First-principles data

Measurements on unstrained LaAlO3 (R-3c) find a band gap of 5.6 eV (single crystal, optical measurement). According to GW (G0W0@PBE), cubic lanthanum aluminium oxide in Pm-3m (+1.6% biaxial strain in the (001) plane) has a calculated band gap of 4.5 eV.
According to GGA-PBE, Ba4PbTi5O15 in P4/mmm has a calculated band gap of 1.8 eV.
Experimentally, unstrained WC (P-6m2) has a band gap of 0 eV (a metal, no gap). According to AM05, WC in Cmcm (-3.6% uniaxial strain along [100]) has a calculated band gap of 0.0 eV.
At the GGA-PBE level, ScIn2GaN4 in P3m1 (at 5 GPa) shows a calculated band gap of 0.9 eV.
Experiment gives unstrained BN (hexagonal, P63/mmc) a band gap of 6.0 eV (direct). According to LDA, h-boron nitride in P63/mmc (+1.5% uniaxial strain along [0001]) has a calculated band gap of 3.4 eV.
When unstrained MgTiO3 (R-3) is measured, the band gap is 3.7 eV (298 K). According to GGA-PBE, MgTiO3 in R-3 (on the lattice of MgSnO3) has a calculated band gap of 3.4 eV.
According to GGA-PBE, ScGaAl2N4 in Pm (+0.8% biaxial strain in the (001) plane) has a calculated band gap of 3.0 eV.
At the LDA level, BaNaP6 in Cm shows a calculated band gap of 0.0 eV.